First-principles data

With r²SCAN, we obtain for Ge3Sn3Si2 (Cm) a density of 4.985 g/cm³, a mean distance to the nearest neighbour of 2.479 Å, a lattice constant a of 8.403 Å, a lattice constant b of 8.415 Å, a lattice constant c of 7.266 Å and a β of the conventional cell of 125.2 °.
Calculations on Ruᵢ× in Nb₈RuAl₃C₄ (Imm2) (32-atom cell) with rMS-RPBEl yield a density of states within about 0.4 eV of the Fermi level of 0.459 states/eV per atom.
With AM05, we obtain for a Ba₃Pd₇In₂(100) slab (C2/m) (9.4 Å film) a density of states within about 0.2 eV of the Fermi level of 0.465 states/eV per atom.
Calculations on a Hf₅NbRh₄(110) slab (P4/mmm) (4.7 Å film) with GGA-PBEsol yield a surface energy of 1.84 J/m².
Calculations on a Cu₈Se(100) slab (I4/mmm) (3.9 Å film) with optPBE-vdW (remark: doubtful: it includes the strain energy of another functional's geometry) yield a surface energy of 1.50 J/m².
Calculations on the (11-20) surface of KICl2 (P63/mmc) (12.5 Å film) with r²SCAN yield a calculated smallest direct gap of 2.375 eV.
Calculations on Ca2ZrO4 (Pbam) with GGA-PBEsol (remark: doubtful) yield a hole mass (harmonic mean over directions) of 1.630 m_e.
With optPBE-vdW, we obtain for Fe_Ru in filled skutterudite BaRu₄Sb₁₂ (1 in 8) a density of states within about 0.4 eV of the Fermi level of 0.598 states/eV per atom, a spin polarisation near the Fermi level of -11.02 %, a net spin moment of the cell of 1.014 μB and a largest spin moment on one atom of 0.888 μB.
With rSCAN, we obtain for Hf₂SnGeO₈ (I4̄m2) a mean electron mass of 0.45 electron masses.
With GGA-PBEsol, we obtain for a Cs₂GeCl₅Br(100) slab (I4mm) (11.0 Å film) a calculated smallest direct gap of 1.903 eV.
With r²SCAN, we obtain for a neutral V vacancy in VCu5Al2 (Pmmm) (32-atom cell) a density of states within about 0.4 eV of the Fermi level of 0.340 states/eV per atom, a spin polarisation near the Fermi level of 5.75 %, a net spin moment of the cell of 2.676 μB and a largest spin moment on one atom of 2.123 μB.
With r2SCAN+D3(BJ), we obtain for an ultrathin sheet of ZrSn₂Se₆ (P3̄1m) (2 layers) a cleavage energy of 0.30 J/m².
With HSE, we obtain for a rubidium metavanadate(010) slab (Pbcm) (5.7 Å film) a calculated smallest direct gap of 4.642 eV. Experimentally, bulk RbVO3 (Pbcm) has a band gap of 3.1 eV (powder, 295 K, diffuse reflectance).
Calculations on Au_Zr× in Zr₃PtNiAuZn₃ (P3) (27-atom cell, from the pure elements) with HSE (remark: doubtful: it includes the strain energy of another functional's geometry) yield a defect formation energy of 1.69 eV.
With r²SCAN, we obtain for TaV₃B₄ (Cm) an energy of formation of -0.86 eV per atom.
With r2SCAN+D3(BJ)+SOC, we obtain for a sheet of RhSbS3 (P21/m) (1 layer) a calculated smallest direct gap of 0.746 eV.
With r²SCAN, we obtain for V_Ca× in Ca₂Ni₃AgSb₄ (P4̄m2) (30-atom cell, from the pure elements) a defect formation energy of 3.21 eV.
Calculations on Sn_Ge in dinickel germanide (P6₃/mmc) (1 in 12) with MACE-MPA-0 (machine-learned potential) yield a substitution energy of 0.57 eV.
With HSE, we obtain for RbAuSe (Cmcm) a calculated band gap of 2.65 eV.
With HSE, we obtain for a RbLi₂YCl₆(112̄0) slab (R3̄) (6.5 Å film) a mean distance to the nearest neighbour of 2.515 Å, a distance between the film's outermost nuclei of 5.417 Å and a shortest distance between two atoms of 2.260 Å.
With GGA-PBEsol, we obtain for ScAg₄ (I4/m) a volume of 17.2 Å³ per atom. Experimentally, ScAg4 (I4/m) has a volume of 17.58 Å³/atom (diffraction).
Calculations on V_W× in NbWS₃Se (Pm) (36-atom cell) with r2SCAN+D3(BJ) yield a mean outward shift of the defect site's first shell of neighbours of 0.033 Å and a largest shift of a host atom of 0.189 Å.
Calculations on Ga_Ge in YTaGe (P4/nmm) (1 in 8) with GGA-PBEsol yield a density of states within about 0.4 eV of the Fermi level of 0.768 states/eV per atom.
Calculations on MoBiF6 (R-3) with GGA-PBEsol yield an energy of formation of -2.26 eV per atom.
Calculations on InAlPSb (Cc) with PBEsol+D3(BJ) yield a calculated band gap of 0.91 eV.
With r²SCAN, we obtain for Al_Si (5-fold site) in Sr₂Au₄ZnSi₃ (C222) (1 in 9) a substitution energy of -0.42 eV.
With r2SCAN+SOC, we obtain for Pt substituting for Pd in Ti3Pd (Pm-3n) (1 in 8) a density of states within about 0.4 eV of the Fermi level of 1.236 states/eV per atom.
With GGA-PBEsol, we obtain for V_K× (5-fold site) in K₄ThO₄ (C2/m) (27-atom cell) a net spin moment of the cell of 1 μB and a largest spin moment on one atom of 0.150 μB.
Calculations on a cesium hexafluoroaurate(112̄0) slab (R3̄m) (4.0 Å film) with r²SCAN yield a calculated smallest direct gap of 2.910 eV.
Calculations on a Cd₂ZnSe₃(112̄0) slab (P3m1) (10.5 Å film) with HSE yield a calculated band gap of 2.25 eV. As measured, bulk Cd2ZnSe3 (alloy, P63mc) has a band gap of 1.99 eV (295 K, photoluminescence).
With r²SCAN, we obtain for a neutral P vacancy (site 4 of 4) in InGaP2 (P-4m2) (32-atom cell) (remark: doubtful: the cell, or its vacuum, may be too small for this result) a calculated widest gap near the Fermi level of 0.411 eV and a calculated gap between filled and empty levels of 0.000 eV. When undoped InGaP2 (alloy, F-43m) is measured, the band gap is 1.9 eV (295 K).
Calculations on Cl_S in 2H-tantalum(IV) sulfide (P6₃/mmc) (1 in 16) with SCAN+rVV10 (remark: doubtful: the cells may differ in a second way, such as a distortion that only some of them made, so their differences needn't come from the stated change) yield a substitution energy of -0.82 eV.